{"formula": "Ag2O4SiZn", "sg": "Pc", "xc": "HSE06 hybrid DFT", "calculated band gap [eV]": 2.24}
{"formula": "CNNaO", "sg": "R-3c", "xc": "HSE06 hybrid DFT", "calculated band gap [eV]": 6.31, "experiment": "optical gap = 5.06 eV (powder, UV/Vis absorption edge)"}
{"formula": "NaLa2Zn5I2", "sg": "R-3m", "xc": "r2SCAN meta-GGA", "calculated band gap [eV]": 0.00}
{"formula": "Ag2Al5Li", "sg": "R-3m", "xc": "r2SCAN meta-GGA", "calculated band gap [eV]": 0.00}
{"formula": "Bi2Se5Sn2", "sg": "C2/m", "xc": "HSE06 hybrid DFT", "calculated band gap [eV]": 0.43}
{"formula": "Ba2BiNbO6", "sg": "R-3", "xc": "HSE06 hybrid DFT", "calculated band gap [eV]": 3.15, "experiment": "Ba2BiNbO6 (double perovskite, R-3): band gap = 2.8 eV (film, 300 K, UV-vis-NIR absorption)"}
{"formula": "I6In4Sr", "sg": "P4/mnc", "xc": "r2SCAN+rVV10", "calculated band gap [eV]": 1.58}
{"formula": "Ir3Pt4Cu2", "sg": "I4/mmm", "xc": "r2SCAN+rVV10", "calculated band gap [eV]": 0.00}